Simulation summary

| crystal | space group | system | theory | atomic volume [Å³/atom] | lab value |
|---|---|---|---|---|---|
| Li | No. 229 | under biaxial strain of +0.8% in the (001) plane | PET-OMAD-S (machine-learned potential) | 20.3 | unstrained Li (Im-3m): volume 21.05 Å³/atom (20 K, diffraction) |
| Al$_{4}$Sb$_{3}$P | No. 215 | - | DFT (PBEsol) | 26.8 | - |
| AlB2-type ZrB$_{2}$ | No. 191 | at p = 2.5 GPa | RPBE | 10.3 | ZrB2 (P6/mmm) at ambient pressure: volume 10.18 Å³/atom (diffraction) |
| rock-salt PbSe | Fm-3m | -2% uniaxial strain along [001] | DFT-LDA | 26.6 | unstrained PbSe (Fm-3m): volume 28.71 Å³/atom (diffraction) |